Simulation summary

ordered Sc0.5In0.5N in P4/mmm, no. 123 (under +2.4% shear between [001] and [110]) was studied in GGA-PBEsol, where its polycrystalline shear modulus in the Voigt-Reuss-Hill approximation equals 121.0 GPa, its modulus of elasticity (Hill average) equals 300.7 GPa, its ΔE vs. the undeformed cell equals 2.780 meV/atom, its shear stress σs equals 3.125 GPa and its ν_VRH equals 0.243. As measured, CaO (Fm-3m) has a shear modulus of 81 GPa, a Young's modulus of 181 GPa (polycrystal, 273 K), a C11 of 224 GPa (lime, single crystal, 298 K), a C12 of 60 GPa (lime, single crystal, 298 K) and a C44 of 81 GPa (NaCl type, single crystal, 298 K). rock-salt CaO in Fm-3m was studied in GGA-PBEsol, where its polycrystalline shear modulus in the Voigt-Reuss-Hill approximation equals 80.17 GPa, its modulus of elasticity (Hill average) equals 195.4 GPa, its C11 equals 230.0 GPa, its C12 equals 58.83 GPa and its C44 equals 76.74 GPa. Experiment gives GaN (F-43m) a C11 of 285 GPa (4.7 K, picosecond acoustics). Experiment gives GaN (F-43m) a Young's modulus of 293 GPa (film, Berkovich nanoindentation), a C12 of 149 GPa (film, 515 nm, 295 K, surface Brillouin scattering) and a C44 of 157.7 GPa (film, 515 nm, 295 K, surface Brillouin scattering). Experiment gives GaN (P63mc) a shear modulus of 118 GPa. Within PET-OMAD-S (machine-learned potential), β-GaN is found to have a polycrystalline shear modulus in the Voigt-Reuss-Hill approximation of 99.98 GPa, a modulus of elasticity (Hill average) of 252.9 GPa, a C11 of 260.4 GPa, a C12 of 138.8 GPa, a C44 of 139.5 GPa and a largest normal-mode wavenumber at the simulation cell's Brillouin-zone center of 656.2 cm⁻¹. In the lab, ZnTe (F-43m) shows a shear modulus of 23.5 GPa, a Young's modulus of 61.1 GPa, a C11 of 71.3 GPa (300 K), a C12 of 40.7 GPa (cubic) and a C44 of 31.2 GPa (300 K). Within GGA-PBEsol, zinc-blende ZnTe is found to have a polycrystalline shear modulus in the Voigt-Reuss-Hill approximation of 24.18 GPa, a modulus of elasticity (Hill average) of 62.59 GPa, a C11 of 71.61 GPa, a C12 of 40.28 GPa and a C44 of 32.35 GPa. Experiment gives LiTaO3 (R3c) a shear modulus of 92.02 GPa (trigonal, 298 K, Hill average of single-crystal elastic constants), a Young's modulus of 200 GPa (approximate value), a C11 of 237.8 GPa (trigonal, single crystal, 293 K, ultrasonic), a C12 of 47 GPa (single crystal, 298 K), a C13 of 80 GPa (trigonal, single crystal, constant electric field) and a C33 of 278.1 GPa (single crystal, 298 K, constant electric field). ferroelectric LiTaO3 was studied in PET-OMAD-S (machine-learned potential), where its polycrystalline shear modulus in the Voigt-Reuss-Hill approximation equals 89.33 GPa, its modulus of elasticity (Hill average) equals 217.4 GPa, its C11 equals 229.5 GPa, its C12 equals 51.26 GPa, its C13 equals 83.38 GPa and its C33 equals 266.6 GPa. ilmenite-type NaNbO3 in R-3 was studied in GGA-PBEsol, where its polycrystalline shear modulus in the Voigt-Reuss-Hill approximation equals 40.51 GPa, its modulus of elasticity (Hill average) equals 104.6 GPa, its C11 equals 205.5 GPa, its C12 equals 101.5 GPa, its C13 equals 31.41 GPa and its C33 equals 95.80 GPa. Experimentally, LiF (Fm-3m) at ambient pressure has a shear modulus of 45 GPa and a Young's modulus of 112 GPa. Experimentally, LiF (NaCl type, Fm-3m) at ambient pressure has a C12 of 47.67 GPa (single crystal, 298 K). Experimentally, LiF (cubic, Fm-3m) at ambient pressure has a C11 of 112 GPa (single crystal, 298 K) and a C44 of 63.2 GPa (single crystal, 298 K). Within GGA-PBE, LiF in Fm-3m (at 20 GPa) is found to have a polycrystalline shear modulus in the Voigt-Reuss-Hill approximation of 84.23 GPa, a modulus of elasticity (Hill average) of 211.3 GPa, a C11 of 268.9 GPa, a C12 of 80.82 GPa and a C44 of 78.25 GPa. Within MACE-MPA-0 (machine-learned potential), B2AlP2As in P3m1, no. 156 (remark: doubtful: it relaxed to a cell whose proportions differ from the given one's by over 8%) is found to have a polycrystalline shear modulus in the Voigt-Reuss-Hill approximation of 30.74 GPa, a modulus of elasticity (Hill average) of 82.94 GPa, a C11 of 151.7 GPa, a C12 of 53.08 GPa, a C13 of 75.46 GPa and a C33 of 114.1 GPa. ordered Sc0.5Ga0.5N in R-3m, no. 166 ((0001)-plane biaxial strain: -1%) was studied in GGA-PBEsol, where its polycrystalline shear modulus in the Voigt-Reuss-Hill approximation equals 114.9 GPa, its modulus of elasticity (Hill average) equals 296.5 GPa, its C11 equals 457.5 GPa, its C12 equals 151.7 GPa and its C13 equals 111.2 GPa. Within PET-OMAD-S (machine-learned potential), LiNi3H4 in Pm-3m, no. 221 is found to have a polycrystalline shear modulus in the Voigt-Reuss-Hill approximation of 96.44 GPa, a modulus of elasticity (Hill average) of 245.1 GPa, a largest normal-mode wavenumber at the simulation cell's Brillouin-zone center of 1256 cm⁻¹, a ΔE_mix vs. Fm-3m NiH and Fm-3m LiH of -22.69 meV/atom, a ν_VRH of 0.271 and an aggregate compressional wave velocity VP of 6.939 km/s. LaPb3 in Pm-3m, no. 221 (external pressure of 8 GPa) was studied in PET-OMAD-S (machine-learned potential), where its polycrystalline shear modulus in the Voigt-Reuss-Hill approximation equals 12.96 GPa, its modulus of elasticity (Hill average) equals 36.97 GPa, its C11 equals 85.10 GPa, its C12 equals 83.18 GPa, its C44 equals 38.70 GPa and its ν_VRH equals 0.426. rock-salt SrTe in Fm-3m, no. 225 was studied in GGA-PBEsol, where its polycrystalline shear modulus in the Voigt-Reuss-Hill approximation equals 21.92 GPa, its modulus of elasticity (Hill average) equals 54.61 GPa, its C11 equals 86.61 GPa, its C12 equals 10.35 GPa and its C44 equals 14.87 GPa. CsCl-type ScRh was studied in GGA-PBEsol, where its polycrystalline shear modulus in the Voigt-Reuss-Hill approximation equals 58.86 GPa, its modulus of elasticity (Hill average) equals 156.7 GPa, its C11 equals 229.1 GPa, its C12 equals 116.8 GPa, its C44 equals 60.75 GPa and its ν_VRH equals 0.331. Measurements on BaSnO3 (Pm-3m) at ambient pressure find a Young's modulus of 244 GPa (powder, ultrasonic pulse-echo). Measurements on BaSnO3 (cubic, Pm-3m) at ambient pressure find a shear modulus of 99.9 GPa (ceramic, 298 K, about 95% dense). Within GGA-PBEsol, cubic BaSnO3 in Pm-3m (at 5 GPa) is found to have a polycrystalline shear modulus in the Voigt-Reuss-Hill approximation of 105.9 GPa, a modulus of elasticity (Hill average) of 264.6 GPa, a C11 of 327.4 GPa, a C12 of 100.7 GPa and a C44 of 101.2 GPa. LuTiH4 in P4/mmm, no. 123 was studied in PET-OMAD-S (machine-learned potential), where its polycrystalline shear modulus in the Voigt-Reuss-Hill approximation equals 57.94 GPa, its modulus of elasticity (Hill average) equals 146.6 GPa, its largest normal-mode wavenumber at the simulation cell's Brillouin-zone center equals 1356 cm⁻¹, its ΔE_mix vs. Fm-3m LuH2 and Fm-3m TiH2 equals 63.10 meV/atom, its ν_VRH equals 0.265 and its aggregate compressional wave velocity VP equals 4.921 km/s. Within GGA-PBEsol, ordered In0.5Ga0.5N in P3m1, no. 156 is found to have a polycrystalline shear modulus in the Voigt-Reuss-Hill approximation of 71.31 GPa, a modulus of elasticity (Hill average) of 185.6 GPa, a C11 of 251.3 GPa, a C12 of 108.4 GPa and a C13 of 94.03 GPa. Experimentally, unstrained InP (F-43m) has a shear modulus of 33 GPa, a Young's modulus of 89 GPa and a Poisson's ratio of 0.292 (isotropic average of measured elastic constants). Within GGA-PBEsol, zinc-blende InP in F-43m, no. 216 ((110)-plane biaxial strain: +1%) is found to have a polycrystalline shear modulus in the Voigt-Reuss-Hill approximation of 31.92 GPa, a modulus of elasticity (Hill average) of 81.84 GPa, a ΔE vs. the undeformed cell of 2.026 meV/atom, a mean biaxial stress (tension positive) of 1.268 GPa and a ν_VRH of 0.282. Within MACE-MPA-0 (machine-learned potential), TiRhAl2 in P4/mmm, no. 123 is found to have a polycrystalline shear modulus in the Voigt-Reuss-Hill approximation of 54.97 GPa, a modulus of elasticity (Hill average) of 147.6 GPa, a C11 of 200.2 GPa, a C12 of 119.1 GPa, a C13 of 145.6 GPa and a C33 of 189.2 GPa. Within PET-OMat-S (machine-learned potential), ZrRu3 in Pm-3m, no. 221 is found to have a polycrystalline shear modulus in the Voigt-Reuss-Hill approximation of 79.75 GPa, a modulus of elasticity (Hill average) of 212.4 GPa, a C11 of 288.9 GPa, a C12 of 171.5 GPa, a C44 of 97.89 GPa and a ν_VRH of 0.332. Within PET-OMAD-S (machine-learned potential), B2 PdCu in Pm-3m is found to have a polycrystalline shear modulus in the Voigt-Reuss-Hill approximation of 47.60 GPa, a modulus of elasticity (Hill average) of 130.5 GPa, a C11 of 184.9 GPa, a C12 of 159.4 GPa, a C44 of 105.3 GPa and a ν_VRH of 0.370. ordered Zn0.25Cd0.75S in P-43m, no. 215 was studied in GGA-PBEsol, where its polycrystalline shear modulus in the Voigt-Reuss-Hill approximation equals 20.84 GPa, its modulus of elasticity (Hill average) equals 56.56 GPa, its largest normal-mode wavenumber at the simulation cell's Brillouin-zone center equals 298.1 cm⁻¹, its ΔE_mix vs. F-43m ZnS and F-43m CdS equals 9.951 meV/atom, its ν_VRH equals 0.357 and its aggregate compressional wave velocity VP equals 4.448 km/s. Within GGA-PBEsol, ordered Sc0.5Al0.5N in R3m, no. 160 (+0.8% [1-100] uniaxial strain) is found to have a polycrystalline shear modulus in the Voigt-Reuss-Hill approximation of 57.02 GPa, a modulus of elasticity (Hill average) of 153.3 GPa, a ΔE vs. the undeformed cell of 0.455 meV/atom, a uniaxial normal stress (compression negative) of 1.578 GPa and a ν_VRH of 0.344. Experimentally, Ag3In (alloy, P63/mmc) at ambient pressure has a Young's modulus of 82.3 GPa (303 K, nanoindentation). Within PET-OMAD-S (machine-learned potential), alpha′-Ag3In in Pm-3m (at 5 GPa) is found to have a polycrystalline shear modulus in the Voigt-Reuss-Hill approximation of 27.47 GPa, a modulus of elasticity (Hill average) of 76.80 GPa, a C11 of 141.4 GPa, a C12 of 116.9 GPa, a C44 of 46.71 GPa and a ν_VRH of 0.398. In experiments on PbF2 (Fm-3m), the shear modulus is 22.7 GPa (β), the Young's modulus is 60.6 GPa (β), the C11 is 88.8 GPa (cubic, single crystal, 300 K), the C12 is 47.2 GPa (fluorite, single crystal) and the C44 is 24.54 GPa (fluorite, single crystal). PbF2 in Fm-3m, no. 225 was studied in GGA-PBEsol, where its polycrystalline shear modulus in the Voigt-Reuss-Hill approximation equals 24.13 GPa, its modulus of elasticity (Hill average) equals 65.58 GPa, its C11 equals 113.2 GPa, its C12 equals 59.44 GPa and its C44 equals 22.46 GPa.